Computed values

compound	space group	system	theory	result	measured
orthorhombic Cu2RbS4V	Ama2, No. 40	r2SCAN-optimized structure	r²SCAN with its own U and V	calculated bandgap 1.62 eV	band gap 1.45 eV (optical measurement)
hexagonal Si2Y	-	-	PET-OMat (a learned potential that was trained on PBE), at its own relaxed structure and not DFT's	heat of formation -0.54 eV/atom	-
hcp Dy	P6_3/mmc, No. 194	-	DFT (r2SCAN)	elastic constant C33 86.4 GPa; elastic constant C44 27.7 GPa; elastic constant C66 27.9 GPa	C33 78.7 GPa (hcp, single crystal, 298 K), C44 24.3 GPa (single crystal), C66 26.4 GPa (hexagonal, single crystal, 4.2 K)
AlGdO3 perovskite	Pnma, No. 62	-	optB88-vdW	lattice constant a 5.344 Å; cell length b 7.484 Å; cell parameter along the c axis 5.272 Å	a = 5.305, b = 7.449, c = 5.254 Å (295 K, diffraction, on the paper's own axes)
Ruddlesden-Popper Ba3S7Zr2	P4_2/mnm, No. 136	-	DFT (r2SCAN)	calculated bandgap 1.12 eV	band gap 1.28 eV (single crystal, 295 K, photoluminescence peak)
CInTi2 MAX phase	-	-	AM05	elastic constant C33 264 GPa; elastic constant C44 94.6 GPa; elastic constant C66 117 GPa	-
monoclinic B3KO5	P2_1/c, No. 14	-	MS2	atomic volume 12.1 Å³/atom	-
B1 BaO	-	-	r²SCANh	isotropic shear modulus 37.9 GPa; aggregate Young's modulus 97.7 GPa; isotropic transverse contraction ratio 0.290; elastic constant C11 134 GPa; elastic constant C12 49.2 GPa; elastic constant C13 49.2 GPa	shear modulus 36 GPa (298 K), Poisson's ratio 0.297 (isotropic average of measured elastic constants), C11 125.7 GPa (single crystal, 293 K, ultrasonic), C12 48.1 GPa (single crystal, 293 K, ultrasonic)